DFT results

In the lab, InS (Pnnm) shows a volume of 23.29 Å³/atom (diffraction). indium(II) sulfide (InS) (No. 58) was studied in r²SCAN, where its volume equals 24.8 Å³ per atom.
SrCdGeSe4 (No. 40) was studied in PBEsol, where its volume equals 27.3 Å³ per atom.
Within SevenNet-0 (machine-learned potential), In8As7Sb (No. 115) is found to have a volume of 30.5 Å³ per atom.
Within r²SCAN, Ba4PBiO (No. 107) is found to have a volume of 35.1 Å³ per atom.
Y2FeAu (No. 123) ((001) plane strained biaxially by -1.5%) was studied in r²SCAN (remark: doubtful), where its volume equals 21.6 Å³ per atom.
Pb2IrO4 (No. 123) was studied in PBEsol, where its volume equals 15.9 Å³ per atom.
K2Al2O2TeS (Pmm2) was studied in SevenNet-0 (machine-learned potential), where its volume equals 22.8 Å³ per atom.
In the lab, Sr2NiTeO6 (C2/m) shows a volume of 12.34 Å³/atom (diffraction). Sr2NiTeO6 (No. 71) (parallel spin alignment) was studied in r²SCAN, where its volume equals 12.4 Å³ per atom.